With SevenNet-l3i5 (machine-learned potential), we obtain for CsCl-type CoSi a formation energy of -0.44 eV atom⁻¹. Measurements on CoSi (P213) find a formation enthalpy of -95 kJ/mol (give or take 0.021, at 298 K, by Knudsen effusion mass spectrometry).